{"formula": "NaH3N3C3O3Cl", "sg": "#160", "case": "-0.75% biaxial strain in the (0001) plane", "xc": "HISS", "calculated band gap [eV]": 7.21}
{"formula": "Zr4CoPd", "sg": "#123", "xc": "EAM (force field)", "bulk modulus [GPa]": 123}
{"formula": "TiAg3", "sg": "#194", "case": "+2% biaxial strain in the (0001) plane", "xc": "r²SCAN", "remark": "doubtful; without LO-TO splitting", "top optical phonon [cm-1]": 204}
{"formula": "Sc2GeC", "sg": "R3m", "xc": "HSE06", "density of states within about 0.2 eV of the Fermi level [states/eV per atom]": 0.188, "mean Fermi velocity [10⁵ m/s]": 8.455, "shear modulus (Hill average) [GPa]": 69.96, "Young's modulus (Hill average) [GPa]": 172.4, "elastic constant C11 [GPa]": 220.5, "elastic constant C12 [GPa]": 66.46}
{"formula": "Nb3W5", "sg": "#119", "xc": "GGA-PBEsol", "bulk modulus [GPa]": 270}
{"formula": "RbTl3Si2Se6", "sg": "P1", "xc": "HSE06", "remark": "doubtful: it includes the strain energy of another functional's geometry", "energy of mixing from Tl2SiSe3 and Rb2SiSe3 in the P-1 structure [meV/atom]": -6.918}
{"formula": "VNi5", "sg": "#12", "xc": "OFR2", "density of states within about 0.2 eV of the Fermi level [states/eV per atom]": 1.042}
{"formula": "Ta2WReP4", "sg": "#187", "xc": "RPA@r²SCAN", "energy of formation [eV/atom]": -0.61}
{"formula": "Li2SbTe", "sg": "#38", "xc": "r²SCAN", "calculated band gap [eV]": 0.00}
{"formula": "Sc2VZn", "sg": "#123", "xc": "GGA-PBEsol", "remark": "not the ground state; doubtful", "energy of formation [eV/atom]": 0.01}
{"formula": "MgCd5S2Te4", "sg": "#156", "xc": "HSE06", "volume [Å³/atom]": 31.5}
{"formula": "V5Ni", "sg": "Cmmm", "case": "at 4.5 GPa", "xc": "HISS", "density of states within about 0.2 eV of the Fermi level [states/eV per atom]": 0.739}
{"formula": "Sc2HfP2", "sg": "#71", "xc": "HSE06", "lowest optical phonon at the zone centre (negative if imaginary) [cm⁻¹]": 49.48}
{"formula": "TiNi6In", "sg": "#123", "xc": "GGA-PBEsol", "phonon-limited resistivity at 300 K [μΩ cm]": 17.4}
{"formula": "Zr4CN3", "sg": "Pmmm", "xc": "r²SCAN", "lattice constant a [Å]": 3.267, "lattice constant b [Å]": 4.608, "lattice constant c [Å]": 6.544, "density [g/cm³]": 7.062, "mean distance to the nearest neighbour [Å]": 2.296}
{"formula": "Al4PAs2Sb", "sg": "#121", "xc": "GFN1-xTB (tight binding)", "bulk modulus [GPa]": 70}
{"formula": "Ge2SeTe", "sg": "#160", "case": "-1.5% uniaxial strain along [1-100]", "xc": "rVV10", "calculated smallest direct gap [eV]": 1.128}
{"formula": "ZnMoN2", "sg": "#194", "case": "+0.5% biaxial strain in the (0001) plane", "xc": "PBEsol on HSE06 bands + spin-orbit coupling", "electron mobility at 300 K (mean over directions) [cm²/(V s)]": 88.03, "electron mobility at 300 K (in the strained plane, on average) [cm²/(V s)]": 80.15, "electron mobility at 300 K (normal to the strained plane) [cm²/(V s)]": 103.8, "hole mobility at 300 K (mean over directions) [cm²/(V s)]": 70.72, "hole mobility at 300 K (in the strained plane, on average) [cm²/(V s)]": 73.12, "hole mobility at 300 K (normal to the strained plane) [cm²/(V s)]": 65.93}
{"formula": "BaCu2Se2", "sg": "#164", "case": "on the lattice of SrCu2Se2", "xc": "HISS+SOC", "remark": "without LO-TO splitting", "top optical phonon [cm-1]": 207}
{"formula": "CaFeBiHfO6", "sg": "#146", "xc": "GGA-PBEsol", "remark": "not the ground state", "mean electron mass [m_e]": 2.28}
{"formula": "CrMo3Ru2", "sg": "#166", "case": "+1.2% biaxial strain in the (11-20) plane", "xc": "GGA-PBEsol", "lowest optical phonon at the zone centre (negative if imaginary) [cm⁻¹]": 73.78}
{"formula": "PtSi3C3Sn", "sg": "#6", "xc": "GGA-PBEsol", "energy of formation [eV/atom]": 0.16}
{"formula": "Pb4Mg3Se2Te5", "sg": "#160", "xc": "revPBE0", "volume [Å³/atom]": 39.2}
{"formula": "half-Heusler TiNiSn", "sg": "F-43m", "xc": "GGA-PBEsol", "Poisson's ratio (Hill average)": 0.273, "longitudinal speed of sound in a polycrystal [km/s]": 5.655, "transverse speed of sound in a polycrystal [km/s]": 3.160, "elastic Debye temperature [K]": 408.5, "experiment": "Poisson's ratio 0.271 (half-Heusler, polycrystal, hot-pressed), Debye temperature 417 K (calorimetric, low-temperature specific heat)"}